Crystal	Symmetry	System	experiment	Method	Remark	Result
MnFeNi₄GaSi	P4/mmm, #123	superlattice with a 3 + 3 repeat	-	HSE06 hybrid DFT	doubtful: it includes the strain energy of another functional's geometry	formation energy -0.40 eV per atom
BaSr₃In₄As₂P₂	I4mm, #107	superlattice with a 1 + 1 repeat	-	LAK	-	density of states within about 0.4 eV of the Fermi level 0.248 states/eV per atom
BiSeCl	P6₃mc, #186	-	-	HSE06+D3(BJ)	-	volume 28.3 Å³ per atom
chalcopyrite CuBSe₂	-	-	-	r2SCAN meta-GGA	-	onset of strong absorption (10 per μm) 2.712 eV; reflectance at 589 nm 29.87 %; refractive index at 589 nm 3.410; extinction coefficient at 589 nm 0.002; refractive index at 193 nm 2.717; extinction coefficient at 193 nm 1.726
trigonal BaSi₂	-	-	volume = 25.20 Å³/atom (diffraction)	SevenNet-l3i5 (machine-learned potential)	-	volume 25.9 Å³ per atom
TiCo2AsP	P3m1	1 + 1 superlattice	-	AM05	-	computed band gap 0.00 eV
ScCoBC	Pmm2, #25	superlattice with a 1 + 1 repeat	-	r2SCAN meta-GGA	-	volume 11.1 Å³ per atom
TaNbSe₂S₂	Pm, #6	superlattice with a 2 + 2 repeat	-	r2SCAN+rVV10	doubtful: it includes the strain energy of another functional's geometry	formation energy -1.09 eV per atom